At the HISS level, RhCo3Ni2Ga6 [I4/mmm] (remark: doubtful) shows a net spin moment of 0.39 μB per atom.
In experiments on B2S2O9 (C2), a = 7.76, b = 4.166, c = 8.613 Å (quoted from Logemann and Wickleder, on the paper's own axes). According to HSE06+D3, B2S2O9 [C2, no. 5] has an a-axis lattice constant of 7.771 Å, a lattice constant b of 4.191 Å, a unit cell dimension c of 8.660 Å, a crystal density of 2.714 g/cc, a mean nearest-neighbour (NN) spacing of 1.434 Å and a cell angle beta (conventional cell) of 94.44 deg.
At the HSE06 level, AlO [Imm2, no. 44] shows a theoretical minimum direct energy gap of 3.347 eV and a mh* (harmonic average over directions) of 1.301 m_0.
According to PBEsol, Ti2SiWC4 [P3m1, no. 156] has a theoretical band gap of 0.00 eV.
According to LDA, Ti4Mo3 [Cm] (at 10 GPa) has an electronic DOS in a window of about ±0.2 eV centered on the Fermi energy of 1.143 states/eV per atom.
According to r2SCAN+rVV10, Sn8TeSe7 [Cm, no. 8] has a ΔEf of -0.44 eV atom⁻¹.
At the HSE06 level, Rb2ZnSnTe4 [I-42m] shows a theoretical band gap of 1.59 eV.
According to r2SCAN, Nb8CuNi3Pt12 [R-3m, no. 166] has a ΔEf of -0.36 eV atom⁻¹.